Simulation summary

Q: What does HSE give for trigonal Rb$_3$YB$_2$O$_6$ in P$\bar{3}$m1?
A: The theoretical band gap is 4.52 eV.

Task: estimate the HSE result for half-Heusler ScNiSb in F-43m.
Answer: theoretical band gap 0.40 eV
Experiment gives it a band gap of 0.38 eV (Arrhenius fit of resistivity).

Task: estimate the HSE result for rhombohedral Be$_4$NaP$_3$ in R$\bar{3}$m.
Answer: theoretical band gap 1.35 eV

Task: estimate the HSE result for triclinic CdP$_4$O$_{11}$ in P$\bar{1}$.
Answer: theoretical band gap 6.49 eV

Task: estimate the HSE result for rhombohedral Sb$_2$TeBr in R$\bar{3}$m (remark: without spin-orbit coupling).
Answer: theoretical band gap 0.28 eV

Q: What does r²SCANh give for orthorhombic Cd$_2$HgSe$_3$ in Fdd2?
A: The theoretical band gap is 0.94 eV.

Task: estimate the r²SCAN+rVV10 result for MgSn(BO3)2 in R-3.
Answer: theoretical band gap 4.72 eV

Task: estimate the r²SCAN result for B2 LuZn in Pm-3m.
Answer: theoretical band gap 0.00 eV

Q: What does HSE give for orthorhombic Cu$_2$SiS$_3$ in Cmc2$_1$?
A: The theoretical band gap is 2.40 eV.
Measurements on Cu2SiS3 (phase not stated) find a band gap of 2.56 eV.

Task: estimate the DD-RSH-CAM with spin-orbit coupling result for pyrochlore Ti$_2$Lu$_2$O$_7$ in Fd$\bar{3}$m.
Answer: theoretical band gap 5.33 eV

Q: What does r²SCAN give for Sr4SbAsO in I4mm?
A: The theoretical band gap is 1.52 eV.

Task: estimate the r²SCAN result for orthorhombic Pd$_2$CoTe$_2$ in Ibam.
Answer: theoretical band gap 0.00 eV